First-principles data

HSE03 run on Y2TaNbSi2 [P-4m2] finished: compression modulus = 111 GPa
r²SCAN run on zinc blende MgSe [F-43m] finished: compression modulus = 48 GPa [measured: MgSe (Fm-3m): bulk modulus = 62.8 GPa (powder, energy-dispersive X-ray diffraction under pressure)]
r²SCAN run on Co4GaMg3 [P4/mmm] (remark: doubtful: it relaxed to a cell whose proportions differ from the given one's by over 8%) finished: compression modulus = 94 GPa
GGA-PBEsol run on Ga4Rh2Sc [R-3m] finished: compression modulus = 135 GPa
PET-OMat-S (machine-learned potential) run on Cu2InNi2Sn [P-6m2] finished: compression modulus = 121 GPa
GGA-PBEsol run on Ir3Ta [I4/mmm] finished: compression modulus = 352 GPa
GGA-PBEsol run on Mo5Ti3 [P4/mmm] finished: compression modulus = 203 GPa
GGA-PBEsol run on NbTa2W5 [Amm2] finished: compression modulus = 277 GPa
GGA-PBEsol run on AlGePd2 [P2_1/c] finished: compression modulus = 141 GPa
PET-OMat-S (machine-learned potential) run on AuCoCu2In8 [I4/mmm] finished: compression modulus = 59 GPa
SevenNet-0 (machine-learned potential) run on CdF6Ir [R-3] finished: compression modulus = 16 GPa
GGA-PBEsol run on BeCd3SeTe3 [Amm2] finished: compression modulus = 47 GPa
GGA-PBEsol run on AsBe2P3Sn2 [C2] finished: compression modulus = 75 GPa
GGA-PBEsol run on AsC2InTa4 [P-6m2] finished: compression modulus = 208 GPa
r²SCAN run on Co2Mn [Fd-3m], on the lattice of TiCo2 finished: compression modulus = 187 GPa
MACE-MPA-0 (machine-learned potential) run on Si3Y [Pm-3m] finished: compression modulus = 105 GPa
GGA-PBEsol run on CSiTa3 [Cmcm] finished: compression modulus = 255 GPa
GGA-PBEsol run on Al7CaSr2 [P-4m2] finished: compression modulus = 48 GPa
r²SCAN run on CuMg4Pd3 [R-3m] finished: compression modulus = 96 GPa
GGA-PBEsol run on MgZn2S3 [P-3m1] finished: compression modulus = 92 GPa
GGA-PBEsol run on AlCr [Pm-3m] finished: compression modulus = 123 GPa
GGA-PBEsol run on La5P4S [Immm] finished: compression modulus = 81 GPa
MACE-MPA-0 (machine-learned potential) run on GaMnRh2 [Fm-3m] finished: compression modulus = 192 GPa
SevenNet-0 (machine-learned potential) run on La2S7Zr2 [Fd-3m] finished: compression modulus = 74 GPa
PET-MAD-S 1.6 (machine-learned potential) run on Mg4Se5TeZn2 [P3m1] finished: compression modulus = 48 GPa
MACE-MPA-0 (machine-learned potential) run on NiS4V2 [C2/m], on the lattice of NiAl2S4 finished: compression modulus = 34 GPa
GGA-PBEsol run on Ag2MnO2Se2Sr2 [I4/mmm] finished: compression modulus = 74 GPa
r²SCAN run on W2NbAl5 [I4/mmm] finished: compression modulus = 167 GPa
r²SCAN run on LiCd2AlTe4 [I-42m] finished: compression modulus = 35 GPa
MACE-MPA-0 (machine-learned potential) run on CoFe3Ni7Pt [Pmmm] finished: compression modulus = 210 GPa
r²SCAN run on AgCo2Sb4 [R-3m] finished: compression modulus = 96 GPa
PET-OMat-S (machine-learned potential) run on CoCu3Al6 [P3m1] finished: compression modulus = 112 GPa